Simulation summary

formula  space group  case  method  work function Φ [eV]  expt.
barium silver germanide (BaAg2Ge2)  I4/mmm, no. 139  (001) facet, half a plane of Ag termination above Ge  DFT-r2SCAN  4.01  -
iron aluminum silicide (Fe3Al2Si3)  P-1, no. 2  (010) facet, Si termination above Al  DFT-r2SCAN  4.79  -
YbNi4Cd  F-43m  (111) surface, ending in 3 Ni over Yb  DFT-r2SCAN  4.74  -
B2 LaAg  -  (111) facet, half a plane of Ag termination above La  DFT-r2SCAN  2.78  -
LaNb2N3  Immm  (001) surface, ending in half a plane of LaN over NbN  DFT-r2SCAN  2.20  -
Y-Mg-Zn compound Y6Mg5Zn  Cmmm, no. 65  (001) facet, 3 Mg termination above 3 Y  DFT-r2SCAN  3.48  -
magnetite (Fe3O4)  Fd-3m  (311) surface, ending in Fe over 4 O  DFT-r2SCAN  4.51  Fe3O4 (magnetite, Fd-3m): work function = 5.2 eV (approximate value)
Sc4AsS3  I4/mmm, no. 139  (101) facet, half a plane of ScS termination above ScS and ScAs  DFT-r2SCAN  2.73  -
Be  P63/mmc  (10-11) surface, ending in Be over Be  DFT-r2SCAN  5.08  Be (P63/mmc): work function = 4.98 eV
cadmium tin antimonide (CdSnSb2)  I-42d, no. 122  (101) facet, Cd termination above Sb and Sn  r2SCAN+rVV10  4.75  -
Rh-Zn compound RhZn5  Immm, no. 71  (011) facet, half a plane of Zn termination above Zn and Zn  DFT-r2SCAN  4.29  -
Sc4C2As  Cmcm  (001) surface, ending in half a plane of ScAs over Sc  DFT-r2SCAN  3.65  -
Pt2ZrAl  P63/mmc  (0001) surface, ending in Zr over Pt  DFT-r2SCAN  2.75  -
Zr6CO  P-31c  (10-11) surface, ending in Zr over Zr, Zr and Zr  DFT-r2SCAN  3.18  -
barium germanide (BaGe)  Cmcm, no. 63  (010) facet, Ba termination above Ge  DFT-r2SCAN  1.63  -
Ni2MnGa  Fm-3m  (100) surface, ending in MnGa over 2 Ni  DFT-r2SCAN  4.10  -
Y2Mg3Ag2  C2/m  (001) surface, ending in Mg over Y  DFT-r2SCAN  3.43  -
Hf3BN2  Immm  (011) surface, ending in N over Hf and N  DFT-r2SCAN  4.15  -
B2 YAg  -  (111) facet, Ag termination above Y  DFT-r2SCAN  3.33  -
chromium rhodium tin oxide (CrRhSnO6)  P42nm, no. 102  (001) facet, half a plane of SnO2 termination above CrO2  DFT-r2SCAN  5.20  -
barium yttrium cobalt oxide (Ba4YCo3O12)  C2/m, no. 12  (001) facet, Co termination above BaO3  DFT-r2SCAN  4.59  -
cubic Laves phase LaPt2  -  (110) facet, LaPt termination above Pt  DFT-r2SCAN  2.61  -
cubic BiMn7O12  -  (100) facet, half a plane of O termination above 2 O and 4 Mn  DFT-r2SCAN  4.63  -
Sc-Ni-Pt compound Sc2Ni3Pt3  Pmmm, no. 47  (001) facet, ScPt termination above 2 Ni  DFT-r2SCAN  4.18  -